{"formula": "zinc monoselenide", "observed": "band gap 2.7 eV (p-type)", "xc": "GLLB-SC", "computed smallest direct gap [eV]": 2.387}
{"formula": "beta-cristobalite silicon(IV) oxide", "sg": "I-42d", "case": "-1% uniaxial deformation along [001]", "observed": "unstrained SiO2 (P42/mnm): optical gap 8.75 eV (single crystal, 290 K, optical absorption threshold)", "xc": "GW (G0W0@PBE)", "computed smallest direct gap [eV]": 8.953}
{"formula": "hexagonal zinc(II) sulfide", "case": "ε = +2.4% along [0001], all other strain components zero", "observed": "unstrained ZnS (2H, P63mc): band gap 3.91 eV (2 K, gap at Gamma)", "xc": "LDA", "computed smallest direct gap [eV]": 2.227}
{"formula": "K2SnF6", "sg": "Fm-3m", "xc": "HSE06@PBE", "computed smallest direct gap [eV]": 7.927}
{"formula": "SrGaSnH", "sg": "P3m1", "case": "-0.8% biaxial strain in the (0001) plane", "xc": "HSE06@PBE", "computed smallest direct gap [eV]": 1.382}
{"formula": "ordered Ga₀.₂₅Al₀.₇₅N", "sg": "P3m1", "observed": "Ga0.25Al0.75N (alloy, wurtzite, P63mc): band gap 5.25 eV (film, 300 K, deep-UV photoluminescence)", "xc": "LDA", "computed smallest direct gap [eV]": 3.526}
{"formula": "lithium fluoride", "case": "+2% uniaxial deformation along [001]", "observed": "unstrained LiF (rock salt, Fm-3m): band gap 13.7 eV (mostly low-temperature values)", "xc": "PBE", "computed smallest direct gap [eV]": 8.653}
{"formula": "w-BN", "sg": "P63mc", "observed": "BN (hexagonal (layered), P63/mmc): smallest direct gap 6.42 eV (film, 300 K, photocurrent excitation spectroscopy)", "xc": "HSE06", "computed smallest direct gap [eV]": 9.966}
{"formula": "CsSnP", "sg": "P4/nmm", "xc": "HSE06", "computed smallest direct gap [eV]": 1.534}
{"formula": "vacancy-ordered double perovskite rubidium hexachlorotitanate(IV)", "sg": "Fm-3m", "xc": "WC", "computed smallest direct gap [eV]": 2.081}
{"formula": "B2NP", "sg": "P3m1", "case": "at 4.5 GPa", "xc": "HSE06", "computed smallest direct gap [eV]": 1.972}
{"formula": "caesium hexafluoroantimonate", "sg": "R-3", "case": "fixed CsBrF₆ cell", "xc": "PW91", "computed smallest direct gap [eV]": 4.452}
{"formula": "cubic boron monoarsenide", "case": "P = 10 GPa", "observed": "BAs (zinc blende, F-43m) at ambient pressure: smallest direct gap 4.12 eV (300 K, spectroscopic ellipsometry)", "xc": "GW (G0W0@PBEsol)", "computed smallest direct gap [eV]": 4.212}
{"formula": "zinc-blende beryllium selenide", "case": "ε = +2.4% along [110], all other strain components zero", "observed": "unstrained BeSe (zincblende, F-43m): smallest direct gap 5.5 eV (direct gap at zone centre)", "xc": "SCAN", "computed smallest direct gap [eV]": 4.721}
{"formula": "zinc monoxide", "case": "-1% biaxial strain parallel to (0001)", "observed": "unstrained ZnO (hexagonal, P63mc): band gap 3.3 eV", "xc": "PBEsol", "computed smallest direct gap [eV]": 0.707}
{"formula": "aluminium nitride", "case": "+1% biaxial strain parallel to (0001)", "observed": "unstrained AlN (wurtzite, P63mc): band gap 6.02 eV (298 K)", "xc": "HSE06", "computed smallest direct gap [eV]": 5.271}
{"formula": "half-Heusler ScNiSb", "sg": "F-43m", "xc": "AM05", "computed smallest direct gap [eV]": 1.334}
{"formula": "B1 rubidium chloride", "case": "P = 0.5 GPa", "observed": "RbCl (Fm-3m) at ambient pressure: band gap 8.3 eV", "xc": "HSE06@PBE", "computed smallest direct gap [eV]": 6.430}
{"formula": "rhombohedral yttrium oxide fluoride", "sg": "R-3m", "observed": "band gap 7.2 eV (powder)", "xc": "PBE0@PBE", "computed smallest direct gap [eV]": 7.591}
{"formula": "NaCl-type potassium hydride", "xc": "GW (G0W0@PBE)", "computed smallest direct gap [eV]": 6.111}
{"formula": "PbAs₂O₆", "sg": "P-31m", "case": "fixed PbSb₂O₆ cell", "xc": "r2SCAN", "computed smallest direct gap [eV]": 1.607}
{"formula": "BaMg₂Bi₂", "sg": "P-3m1", "xc": "r²SCAN+rVV10", "computed smallest direct gap [eV]": 1.049}
{"formula": "ordered AlP₀.₅Sb₀.₅", "sg": "P-4m2", "case": "ε = +2% along [100], all other strain components zero", "xc": "PBE", "computed smallest direct gap [eV]": 0.540}
{"formula": "hexagonal La2O3", "sg": "P-3m1", "case": "-2.4% uniaxial strain along [0001]", "observed": "La2O3 (C-form, Ia-3): optical gap 5.6 eV (film, onset of strong absorption, UV absorption edge)", "xc": "PBE0@PBE", "computed smallest direct gap [eV]": 6.550}
{"formula": "In₂AlP₃", "sg": "I-4m2", "xc": "PBE+D3", "computed smallest direct gap [eV]": 1.203}
{"formula": "ilmenite CdTiO3", "sg": "R-3", "observed": "CdTiO3 (R-3): band gap 4.03 eV (film, 174.85 nm, UV-Vis transmission)", "xc": "PBE0", "computed smallest direct gap [eV]": 5.474}
{"formula": "aluminium antimonide", "case": "+3% uniaxial deformation along [110]", "observed": "unstrained AlSb (F-43m): smallest direct gap 2.22 eV (300 K, optical)", "xc": "GW (G0W0@PBE)", "computed smallest direct gap [eV]": 2.084}
{"formula": "ZnTe", "sg": "F-43m", "case": "at 2 GPa", "observed": "ZnTe (sphalerite, F-43m) at ambient pressure: band gap 2.25 eV (at Γ)", "xc": "GW (G0W0@PBE)", "computed smallest direct gap [eV]": 2.471}
{"formula": "caesium auride", "sg": "Pm-3m", "xc": "PBEsol", "computed smallest direct gap [eV]": 1.302}
{"formula": "zinc-blende AlP", "sg": "F-43m", "case": "+2% uniaxial strain along [111]", "observed": "unstrained AlP (zincblende, F-43m): smallest direct gap 3.62 eV (298 K)", "xc": "GW (G0W0@PBE)", "computed smallest direct gap [eV]": 3.940}
{"formula": "zinc-blende BP", "sg": "F-43m", "case": "+0.75% uniaxial strain along [111]", "observed": "BP (F-43m): smallest direct gap 4.25 eV (film, photo- and electroreflectance)", "xc": "GW (G0W0@PBE)", "computed smallest direct gap [eV]": 4.203}
{"formula": "antiperovskite Sr3NSb", "sg": "Pm-3m", "case": "+0.8% biaxial strain in the (111) plane", "observed": "Sr3NSb (Pm-3m): optical gap 1.15 eV (at an unstated temperature, by diffuse reflectance, on a powder)", "xc": "mBJ", "computed smallest direct gap [eV]": 0.783}